First-principles data

We ran r2SCAN on orthorhombic PmRe<sub>4</sub>Si<sub>2</sub> (space group #65) and found that its ΔH<sub>f</sub> is -0.48 eV/atom.
When SrEuU2O8 (space group R-3m) is calculated with r2SCAN, the ρ<sub>calc</sub> is 8.65 g/cm^3, the E<sub>hull</sub> (compound itself excluded from the hull) is 7 meV/atom, the cohesive energy per atom is 6.63 eV/atom and the electronic DOS g(E<sub>F</sub>) is 0.58 per eV per atom.
When tetragonal U<sub>4</sub>As<sub>3</sub>S<sub>5</sub> (space group #111) is calculated with r2SCAN (remark: the magnetic order is undecided), the largest atomic magnetic moment is 2.39 μ_B, the μ_0M_s is 0.48 T, the unsigned degree of spin polarisation at E<sub>F</sub> is 71 % and the ferromagnetic stabilization energy relative to the lowest competing magnetic order is 1 meV per magnetic atom.
When NaMoO2 (space group R-3m) is calculated with PBE, the net magnetic moment μ is 0.00 Bohr magnetons per atom.
When KZnAuS2 (space group Cmme) is calculated with HSE06, the calculated direct gap E<sub>g</sub>^dir is 2.49 eV.
When LiGaSe2 (I-42d) is measured, the band gap is 3.4 eV (powder, optical band gap). We ran HSE06 on tetragonal LiGaSe<sub>2</sub> (space group #122) and found that its calculated direct gap E<sub>g</sub>^dir is 3.18 eV.
When tetragonal SmMnCoSi<sub>2</sub> (space group #119) is calculated with r2SCAN, the ΔH<sub>f</sub> is -0.66 eV/atom.
We ran PBE on orthorhombic KBBr<sub>4</sub> (space group #31) and found that its ρ<sub>calc</sub> is 2.89 g/cm^3, its E<sub>hull</sub> (compound itself excluded from the hull) is -8 meV/atom and its cohesive energy per atom is 3.05 eV/atom.